{"formula": "NbWS2Se2", "sg": "Cm", "case": "sheet, 2 layers", "xc": "PBE+D3(BJ)", "remark": "doubtful", "work function [eV]": 5.82}
{"formula": "(100)-oriented tetragonal WSi2 surface", "case": "9.7 Å slab", "xc": "PBE", "density of states within about 0.2 eV of the Fermi level [states/eV per atom]": 0.527}
{"formula": "(100)-oriented monoclinic Ga2TaScSi2 surface", "sg": "C2", "case": "4.5 Å slab", "xc": "PBE", "work function [eV]": 4.17}
{"formula": "monoclinic V2MgO6", "sg": "C2/m", "xc": "PET-OMat-S (machine-learned potential)", "volume [Å³ per atom]": 13.9, "measured": "volume 11.28 Å³/atom (diffraction)"}
{"formula": "rhombohedral TiMg2GeO6", "sg": "R3", "case": "neutral Ge(Mg) defect (site 2 of 2), 40-atom simulation cell", "xc": "r²SCAN", "calculated widest gap near the Fermi level [eV]": 2.278, "calculated gap between filled and empty levels [eV]": 1.437}
{"formula": "orthorhombic AgNO2", "sg": "Imm2", "xc": "PBE+D3(BJ)", "volume [Å³ per atom]": 14.0, "measured": "volume 14.10 Å³/atom (diffraction)"}
{"formula": "tetragonal MoMgPb2O6", "sg": "I4/m", "xc": "PBEsol", "highest zone-centre vibration of the computed cell [cm⁻¹]": 779.5}
{"formula": "MoW2Te2S2Se2", "case": "two-dimensional crystal", "xc": "revTPSS", "remark": "doubtful", "electron effective mass [electron masses]": 0.53}
{"formula": "tetragonal SnCs2BrI5", "sg": "I4mm", "case": "neutral I(Sn) defect, 36 atoms per supercell, pure elements as reference", "xc": "PET-OMat-S (machine-learned potential)", "formation energy [eV]": 3.02}
{"formula": "(110)-oriented cubic GaP surface", "case": "7.7 Å slab", "xc": "PBE", "ionization energy [eV]": 5.41, "measured": "ionisation energy 5.95 eV ((110) face)"}
{"formula": "(100)-oriented orthorhombic ordered CrAs0.5Sb0.5 surface", "sg": "Pmn2_1", "case": "3.6 Å slab", "xc": "PET-OMat-S (machine-learned potential)", "surface energy [J/m²]": 0.61}
{"formula": "rhombohedral ordered MoS1.5Se0.5", "sg": "R3m", "case": "Fe(Mo) defect (next to 6 S), 1 of 8 replaced", "xc": "PBE+D3(BJ)", "net spin moment of the cell [μB]": 2.003, "largest spin moment on one atom [μB]": 1.792}
{"formula": "hexagonal NbVS4", "sg": "P-6m2", "case": "Co(V) defect, 1 of 4 replaced", "xc": "PBEsol", "density of states within about 0.4 eV of the Fermi level [states/eV per atom]": 0.571}
{"formula": "rhombohedral WSeTe", "sg": "R3m", "case": "two-dimensional crystal, 1L nanosheet", "xc": "PBE+D3(BJ)", "formation energy [eV per atom]": -0.16}
{"formula": "(11-20)-oriented trigonal ordered Mg0.5Zn0.5Te surface", "sg": "P3m1", "case": "8.9 Å slab", "xc": "r2SCAN+rVV10", "calculated band gap [eV]": 2.69}
{"formula": "zircon-type YPO4", "xc": "PBEsol", "volume [Å³ per atom]": 11.9, "measured": "volume 11.90 Å³/atom (diffraction)"}